Sr₅Mn₅O₁₃ (P4/m) by DFT-HSE06 → computed minimum direct band gap 2.20 eV, ρ 5.44 g cm⁻³, energy above the convex hull of competing phases 7 meV atom⁻¹
Ga₄SnS₇ (Pmn2₁) by DFT-HSE06 → computed minimum direct band gap 3.48 eV, computed band gap with SOC 3.32 eV; vs experiment: Ga4SnS7 (Pc): band gap = 3.1 eV
Na4TiO4 (P-1) by DFT-r2SCAN → computed minimum direct band gap 4.06 eV
Sr₄PI₅ (C2/m) by DFT-HSE06 → computed minimum direct band gap 2.85 eV
Ca₃BN₃ (P4/mmm) by DFT-HSE06 → computed minimum direct band gap 1.32 eV
Ba₄OF₆ (P4̄2m) by DFT-HSE06 → computed minimum direct band gap 3.82 eV
Ca₂IrO₅ (Pnma) by DFT-HSE06 → computed minimum direct band gap 1.93 eV
SrBi2Mo4O16 (C2/c) by DFT-HSE06 → computed minimum direct band gap 3.81 eV
ZnAlBS₄ (I4̄) by DFT-HSE06 → computed minimum direct band gap 4.11 eV
SrSiN₂ (Cmce) by DFT-HSE06 → computed minimum direct band gap 3.94 eV, computed band gap with SOC 3.81 eV; vs experiment: SrSiN2 (P21/c): optical gap = 4.2 eV (roughly, at an unstated temperature), band gap = 4.2 eV (powder, diffuse reflectance)
Li4Sr3Si2N6 (C2/m) by DFT-HSE06 → computed minimum direct band gap 3.23 eV, computed band gap with SOC 3.21 eV
vaterite-type ErBO₃ (C2/c) by DFT-HSE06 (remark: 4f levels left out) → computed minimum direct band gap 7.45 eV
MnGeO3 (Pnma) by DFT-HSE06 → computed minimum direct band gap 3.04 eV
LaSb5O9 (Cm) by DFT-HSE06 → computed minimum direct band gap 3.53 eV
SrCaAl4O8 (Imm2) by DFT-HSE06 → computed minimum direct band gap 6.34 eV
chalcopyrite AgAlSe₂ by HSE06+D3 → computed minimum direct band gap 2.44 eV, computed band gap with SOC 2.40 eV, ρ 5.14 g cm⁻³, energy above the convex hull of competing phases -33 meV atom⁻¹; vs experiment: band gap = 2.55 eV, density = 4.99 g/cm³ (chalcopyrite, 298 K)
Ba5OS4 (R-3m) by DFT-HSE06 → computed minimum direct band gap 3.23 eV
Ca₄As₂S (I4̄2d) by DFT-HSE06 → computed minimum direct band gap 2.38 eV, computed band gap with SOC 2.30 eV
CaMgSi (P4/nmm) by DFT-r2SCAN → computed minimum direct band gap 0.27 eV; vs experiment: CaMgSi (Pnma): band gap = 0.26 eV (photoemission)
tetragonal BaMoO₄ by DFT-HSE06 → computed minimum direct band gap 5.58 eV, computed band gap with SOC 5.57 eV; vs experiment: optical gap = 4.43 eV (at an unstated temperature, by optical absorption, on a single crystal)
gibbsite (Al(OH)₃) by DFT-HSE06 → computed minimum direct band gap 7.26 eV
AgGa₃As₂Se₂ (P4̄m2) by DFT-HSE06 → computed minimum direct band gap 0.94 eV
Mg₈V₅O₁₆ (C2/m) by DFT-HSE06 → computed minimum direct band gap 2.00 eV
Ra₅Sb₂O₂ (P4/mmm) by DFT-HSE06 → computed minimum direct band gap 0.93 eV